Q: What does PBEsol give for intermetallic Hf2FeIn in P4/mmm, #123?
A: The volume is 18.0 Å³/atom.

Task: estimate the PBEsol result for ordered Ta0.5Nb0.5Pd3 in P21/m, #11.
Answer: volume 15.0 Å³/atom

Task: estimate the r2SCAN result for ordered Ge0.5Sn0.5S0.5Te0.5 in P4/mmm, #123 (at 6 GPa).
Answer: volume 24.0 Å³/atom

Task: estimate the r2SCAN result for Cd3Hg2Te5 in Imm2.
Answer: volume 35.4 Å³/atom

Task: estimate the r2SCAN result for intermetallic Ca8Ni3Pt in Pm, #6.
Answer: volume 29.3 Å³/atom

Task: estimate the PBEsol result for epsilon1-Cu3Ge (-1% biaxial strain in the (001) plane).
Answer: volume 12.1 Å³/atom

Q: What does optB88-vdW give for In5AlAs4Sb2 in P3m1, #156?
A: The volume is 30.6 Å³/atom.

Task: estimate the PBEsol result for intermetallic ZrPtNi3Pd in R3m, #160.
Answer: volume 13.4 Å³/atom

Task: estimate the MACE-MPA-0 (machine-learned potential) result for GeS2 in I-42d, #122.
Answer: volume 25.3 Å³/atom
Experiment gives it a volume of 22.88 Å³/atom (diffraction).

Task: estimate the HSE06 result for HfV2WO10 (hafnium vanadium tungsten oxide) in P4, #75 (at 7.5 GPa).
Answer: volume 12.0 Å³/atom

Q: What does rigid-ion Morse (force field) give for TiSi3O8 in P2/m, #10?
A: The volume is 8.8 Å³/atom.

Task: estimate the PBEsol result for ZnN6 (zinc nitride) in C2, #5 (-3% biaxial strain in the (001) plane).
Answer: volume 13.5 Å³/atom

Task: estimate the PET-OMAD-S (machine-learned potential) result for Mg4SiGeO8 in F-43m (-0.75% biaxial strain in the (001) plane).
Answer: volume 9.7 Å³/atom

Q: What does PET-OMat-S (machine-learned potential) give for SrCu in R-3m (+1.5% biaxial strain in the (0001) plane)?
A: The volume is 31.6 Å³/atom.

Q: What does r2SCAN give for fluorite-type CoSi2?
A: The volume is 12.5 Å³/atom.
Measurements on it find a volume of 12.87 Å³/atom (diffraction).

Task: estimate the PET-OMat-S (machine-learned potential) result for Pt3Si in C2/m (-2% biaxial strain in the (100) plane).
Answer: volume 15.0 Å³/atom

Task: estimate the r2SCAN result for RhPdAs in P-62m (-2% uniaxial strain along [0001]).
Answer: volume 14.8 Å³/atom

Q: What does PBEsol give for La4CoBiSb (lanthanum cobalt bismuth antimonide) in Amm2, #38 (-1.5% uniaxial strain along [100])?
A: The volume is 28.6 Å³/atom.

Task: estimate the rev-vdW-DF2 result for C6N4 in P21/c (-0.8% biaxial strain in the (010) plane).
Answer: volume 14.9 Å³/atom

Q: What does BEEF-vdW give for intermetallic Lu3In5 in Cmmm, #65?
A: The volume is 25.4 Å³/atom.

Task: estimate the PBEsol result for intermetallic Fe2Pt in P-3m1, #164.
Answer: volume 12.9 Å³/atom

Q: What does LDA give for Ru3Pt2Ni in C2/m?
A: The volume is 13.3 Å³/atom.

Q: What does r2SCAN give for ordered CsCaP0.5As0.5 in Pmma, #51?
A: The volume is 36.1 Å³/atom.

Task: estimate the PBEsol result for ordered Hf2Pt2Al0.5In0.5Sb in I-4, #82.
Answer: volume 20.5 Å³/atom

Q: What does r2SCAN-L give for intermetallic TiWNi2Al4 in Pmm2, #25?
A: The volume is 13.8 Å³/atom.

Task: estimate the MS0 result for intermetallic Sc3Co2Al4 in P-6, #174 (spins ferromagnetic).
Answer: volume 16.6 Å³/atom

Task: estimate the HSE06 result for orthorhombic BeSiN2 in Pna21 (-0.75% biaxial strain in the (001) plane).
Answer: volume 8.2 Å³/atom
Experimentally, unstrained BeSiN2 (Pna21) has a volume of 8.36 Å³/atom (diffraction).

Q: What does PET-OMat-S (machine-learned potential) give for A15 Nb3Sb (-2% uniaxial strain along [001])?
A: The volume is 18.7 Å³/atom.
Experiment gives unstrained Nb3Sb (Pm-3n) a volume of 18.24 Å³/atom (diffraction).

Task: estimate the r2SCAN result for SrMg2InGe (strontium magnesium indium germanide) in I4mm, #107.
Answer: volume 25.4 Å³/atom

Task: estimate the PBEsol result for ordered ScSb2O4Br0.5Cl0.5 in I4/mmm, #139.
Answer: volume 14.6 Å³/atom

Task: estimate the GAM result for intermetallic NbPt in Pm-3m, #221.
Answer: volume 17.2 Å³/atom

Task: estimate the MACE-MPA-0+D3(BJ) (machine-learned potential) result for C6H6S6 in P21/c, #14 (at 4.5 GPa).
Answer: volume 11.7 Å³/atom
When C6H6S6 (P21/c) at ambient pressure is measured, the volume is 13.81 Å³/atom (293 K, diffraction).